DFT results

Calculations on NaCl-type lithium hydride (+3.6% shear strain between [110] and [001]) with GW (G₀W₀@PBE) yield a calculated band gap of 4.8 eV.
With LDA, we obtain for trigonal In$_{3}$PAsSb [P3m1, no. 156] a calculated band gap of 0.0 eV.
Calculations on hexagonal Ge$_{3}$Si$_{3}$N$_{8}$ [P$\bar{6}$, no. 174] (+1% uniaxial strain along [0001], other dimensions held) with GLLB-SC yield a calculated band gap of 5.0 eV.
Calculations on rhombohedral BaTiO3 [R3m] with PBEsol0 yield a calculated band gap of 4.4 eV. Experiment gives BaTiO3 (P4mm) a band gap of 3.2 eV (undoped).
Calculations on wurtzite AlN [P63mc] with HSE06 yield a calculated band gap of 5.6 eV. When it is measured, the band gap is 6.2 eV (wurtzite, 300 K, direct).
Calculations on monoclinic Rb$_{2}$Cs$_{2}$Se$_{3}$S$_{3}$ [Cm, no. 8] with HSE06+D3(BJ) yield a calculated band gap of 2.0 eV.
Calculations on trigonal InAlN$_{2}$ [P3m1, no. 156] (-1% biaxial strain in the (11-20) plane) with PBE+D3(BJ) yield a calculated band gap of 1.1 eV. When Al0.5In0.5N (alloy, wurtzite, P63mc) is measured, the optical gap is 2.56 eV (film, sputtered on sapphire, degenerate n-type 10^20-10^21 cm-3, Burstein-Moss shifted).
Calculations on Ru2GeSi [P21] with HSE06 (remark: doubtful: the step to a band edge, which was taken from another method's bands, may not hold here) yield a calculated band gap of 0.5 eV. In the lab, RuSi0.5Ge0.5 (alloy, P213) shows a band gap of 0.2 eV (electrical transport).
Calculations on tetragonal CaMn$_{2}$O$_{4}$ [I4$_{1}$/a, no. 88] with PBEsol (remark: not the ground state) yield a calculated band gap of 0.6 eV.
Calculations on tetragonal K$_{2}$CaH$_{2}$Br$_{2}$ [P4/mmm, no. 123] with HSE06@PBE yield a calculated band gap of 4.8 eV.
Calculations on Mg2STe [R3m] with HSE06@PBE yield a calculated band gap of 2.2 eV.
Calculations on tetragonal Ca$_{2}$TiSnO$_{6}$ [P4/mmm, no. 123] with HSE03 yield a calculated band gap of 3.2 eV.
Calculations on tetragonal VTiCN [P4/mmm, no. 123] (-1% uniaxial strain along [001]) with LDA yield a calculated band gap of 0.0 eV.
Calculations on tetragonal MnRuPtNi$_{9}$ [P4mm, no. 99] with PBEsol yield a calculated band gap of 0.0 eV.
Calculations on TiCoNiAl [Pmmm] with LAK yield a calculated band gap of 0.0 eV.
Calculations on HfZrSn2O8 [Pmmm] with HSE06+D3(BJ) yield a calculated band gap of 3.4 eV.
With GW (G₀W₀@PBE), we obtain for SnSiO4 [Cmmm] (+0.8% uniaxial strain along [100]) a calculated band gap of 4.1 eV.
With mBJ, we obtain for InB2N2Sb [Cm] a calculated band gap of 0.3 eV.
With PBE, we obtain for C15b HfNi$_{5}$ (+3% shear strain between [110] and [001]) a calculated band gap of 0.0 eV.
Calculations on trigonal Pb$_{2}$Si$_{3}$C$_{5}$ [P3m1, no. 156] with HSE06 yield a calculated band gap of 1.0 eV.
Calculations on tetragonal HZO (HfZrO$_{4}$) [P$\bar{4}$m2, no. 115] (+0.8% uniaxial strain along [001]) with HSE06@PBE yield a calculated band gap of 6.3 eV.
With LDA, we obtain for a two-dimensional structure of Pt$_{2}$SSe$_{2}$Te a calculated band gap of 0.3 eV.
With LDA, we obtain for a two-dimensional structure of vanadium disulfide (VS$_{2}$) (+3% uniaxial strain in its plane, at right angles to a shortest lattice vector) a calculated band gap of 0.0 eV.
With LAK, we obtain for Cd2AsI [P-6m2] a calculated band gap of 0.0 eV.
With mBJ, we obtain for LuAlGa2O6 [Cm] a calculated band gap of 4.4 eV.
With HSE06@PBE, we obtain for tetragonal SnHfO$_{4}$ [P$\bar{4}$2$_{1}$m, no. 113] (+1.5% uniaxial strain along [110]) a calculated band gap of 4.3 eV.
Calculations on ZrPtS4 [P2/m] (+1.2% uniaxial strain along [010]) with PBE+D3(BJ) yield a calculated band gap of 0.6 eV.
With HSE06, we obtain for hexagonal AlB$_{5}$N$_{6}$ [P$\bar{6}$2m, no. 189] (+4.5% biaxial strain in the (0001) plane) a calculated band gap of 4.3 eV.
Calculations on cubic Cs$_{2}$TaNbO$_{6}$ [Fm$\bar{3}$m, no. 225] with HSE06@PBE yield a calculated band gap of 3.3 eV.
Calculations on trigonal HgZn$_{3}$S$_{3}$Se [P3m1, no. 156] with HSE06@PBE yield a calculated band gap of 1.9 eV.
With PBE, we obtain for Pd2AgLi [Fm-3m] a calculated band gap of 0.0 eV.
With PBEsol, we obtain for trigonal TiSi$_{2}$C$_{3}$ [P3m1, no. 156] a calculated band gap of 1.2 eV.